Calculations on Ga2AlSb2As (Cm) with optB88-vdW (remark: doubtful: the gap is so narrow that the bands may be crossed or inverted) yield a theoretical band gap of 0.14 eV.

With DFT-PBEsol, we obtain for VCoSi (Pnma) a formation energy of -0.67 eV per atom.

Calculations on the MgLu(11-20) surface (P-6m2) (4.9 Å thick film) with DFT-PBEsol yield an electron work function of 3.32 eV.

With PW91, we obtain for a 2D slab of HfSSe an EA of 5.02 eV.

With DFT-r2SCAN, we obtain for the AlTaCSi(11-20) surface (R3m) (9.1 Å thick film) a ⟨d_NN⟩ of 2.154 Å, an extent of the slab's atomic coordinates along the surface normal of 7.860 Å and a minimum atomic pair distance r_min of 1.972 Å.

Calculations on Sr2PbAl3Ge3H3 (R3) with DFT-PBEsol yield a Hill shear modulus of 36.78 GPa, a modulus of elasticity (Hill average) of 89.30 GPa, a highest zone-center phonon frequency of the computed cell of 1273 cm^-1, a VRH Poisson's ratio of 0.214, a polycrystalline longitudinal sound velocity of 4.481 km/s and an aggregate shear-wave velocity V_S of 2.704 km/s.

With r²SCAN+D3(BJ), we obtain for As2Sb2Se2STe3 (P-1) a volume of 27.4 Å3/atom.

Calculations on Sb substituting for Bi (site 2 of 2) in Na2AgBi3S6 (P-1) (1 in 6) with PW91 yield a theoretical maximum bandgap in the neighbourhood of the Fermi energy of 0.857 eV and a theoretical HOMO-LUMO energy gap ΔE_HL of 0.857 eV.

With DFT-PBE, we obtain for the Sr3P4(010) surface (Fdd2) (4.3 Å thick film) an E_vac − E_VBM of 3.23 eV.

Calculations on SnGe2N4 (P21/m) with B3LYP (remark: doubtful: it includes the strain energy of another functional's geometry) yield a ΔH_mix relative to Sn3N4 (P63/m) and Ge3N4 (P63/m) of 37.42 meV/atom.

With DFT-PBE, we obtain for the (111) surface plane of Cu (copper) (Fm-3m) (10.3 Å thick film) (remark: doubtful: it includes the strain energy of another functional's geometry) a surface energy per unit area of 1.31 J m-2. In experiments on Cu (Fm-3m), the mean surface energy is 1.7 J/m² (approximate, solid-vapour).

With DFT-PBEsol, we obtain for the Sb2POCl(100) surface (P4/nmm) (3.9 Å thick film) an EA of 4.22 eV.

Calculations on Li2CO3 (dilithium carbonate) (P21/m) with DFT-PBE (remark: doubtful: it includes the strain energy of another functional's geometry) yield a formation energy of -1.87 eV per atom. When Li2CO3 (C2/c) is measured, the formation enthalpy is -1200 kJ/mol, or -2.1 eV/atom (thermochemical compilation).

With DFT-PBE, we obtain for the (0001) surface of Fe3Co2 (R-3m) (12.3 Å film) a surface energy per unit area of 2.60 J m-2.

With DFT-PBE, we obtain for the (11-20) surface of LiAlS2 (R3m) (7.6 Å film) a surface energy per unit area of 0.31 J m-2.

Calculations on a neutral O interstitial in CrNbC2 (R-3m) (28-atom cell, from the pure elements) with DFT-PBE yield a defect formation enthalpy ΔH_f of 3.00 eV.

Calculations on the point defect Cl_O (site 1 of 6) in Ba3Sr3P4O16 (C2/m) (on 1 of 16 sublattice sites) with HSE06@PBE yield a theoretical HOMO-LUMO energy gap ΔE_HL of 2.392 eV, a M_tot per cell of 1 μ_B and a largest atomic spin magnetic moment of 0.259 μ_B.

Calculations on the (11-20) surface of CaMg (R-3m) (7.4 Å film) with AM05 yield a surface energy per unit area of 0.70 J m-2.

With PBE+D3(BJ), we obtain for the point defect H_i× in anti-ThCr2Si2-type La2BiO2 (25 atoms/cell) a density of electronic states g(E) within roughly 0.4 eV on either side of the Fermi level of 0.126 states/eV per atom.

Calculations on the (110) surface of PtNiCuAl3 (P4mm) (4.2 Å film) with DFT-r2SCAN yield an electron work function of 4.86 eV.

Calculations on the PbSnSSe(11-20) surface (R3m) (8.4 Å thick film) with HSE06@PBE yield an EA of 3.34 eV.

Calculations on MgZnAl4O8 (F-43m) with LDA+U yield a volume of 9.2 Å3/atom.

With DFT-HSE06, we obtain for Al12As9SbP2 (Pm) (remark: doubtful: it includes the strain energy of another functional's geometry) a ΔH_mix relative to Al4As3Sb (Pmm2) and Al4As3P (Pmm2) of 3.874 meV/atom.

Calculations on the point defect Ga_Se× in beta-gallium monoselenide (P63/mmc) (32 atoms/cell) with PBEsol+D3(BJ) (remark: doubtful: the moment doesn't fit the electron count, so bands are partly filled on this k-mesh) yield a theoretical HOMO-LUMO energy gap ΔE_HL of 0.000 eV.

Calculations on ZrOS (P213) with HSE06@PBE yield a theoretical band gap of 3.77 eV.

With PET-OMat-S (machine-learned potential), we obtain for TiTaSi2 (R-3m) an elastic constant C44 of 89.37 GPa, a VRH Poisson's ratio of 0.372, a polycrystalline longitudinal sound velocity of 4.971 km/s, an aggregate shear-wave velocity V_S of 2.241 km/s and a Θ_D (elastic) of 293.9 K.

With DFT (LDA), we obtain for the delafossite copper indium oxide(10-10) surface (5.7 Å thick film) an electron work function of 5.87 eV.

With PET-MAD-S 1.6 (machine-learned potential), we obtain for In3Ga3SbAs5 (Cm) a polycrystalline longitudinal sound velocity of 4.177 km/s, an aggregate shear-wave velocity V_S of 2.342 km/s and a Θ_D (elastic) of 260.0 K.

Calculations on Zr2CN (P4/mmm) with DFT-r2SCAN yield a unit cell dimension a of 3.289 Å and a c-axis lattice parameter of 4.642 Å.

Calculations on the CuPt-ordered In0.5Ga0.5Sb(11-20) surface (8.9 Å thick film) with PW91 (remark: doubtful: it includes the strain energy of another functional's geometry) yield a surface energy per unit area of 0.36 J m-2.

Calculations on PbSb2O6 (lead metaantimonate) (P-31m) with DFT-PBEsol yield a relative permittivity ε_r (electronic contribution, averaged over directions) of 4.514 and a directionally averaged long-wavelength refractive index of 2.125. When it is measured, the refractive index is 2.092 (at 589 nm, in the basal plane, immersion in Cargille liquids).

Calculations on a 2D slab of CdNiCl4 (C2/m) (2-layer-thick film) with rVV10 yield a cleavage energy E_cl of 0.29 J m-2.